Computed values

We ran LDA on antifluorite Rb₂Te (-3% uniaxial strain parallel to [001]) and found that its elastic strain energy is 2.392 meV per atom and its axial stress under uniaxial loading (tensile positive) is -0.477 GPa. We ran PBEsol on zinc blende GaP (F4̄3m) ((111) in-plane biaxial strain of -3%) and found that its V/N is 19.2 Å³/atom. In the lab, unstrained GaP (F-43m) shows a volume of 20.24 Å³/atom (diffraction). We ran PET-OMat-S (machine-learned potential) on B3 AlAs (1.5 GPa) and found that its lattice thermal conductivity at 300 K, averaged over x, y and z is 74.67 W/m-K and its orientation-averaged phonon thermal conductivity at 300 K for isotopically pure material is 74.67 W/m-K. As measured, AlAs (F-43m) at ambient pressure has a thermal conductivity of 0.91 W/(cm K), or 91 W/(m K). When CdCO₃ (R3̄c) (cell parameters taken from ZnCO₃) is calculated with PBEsol, the calculated lowest direct bandgap is 4.329 eV.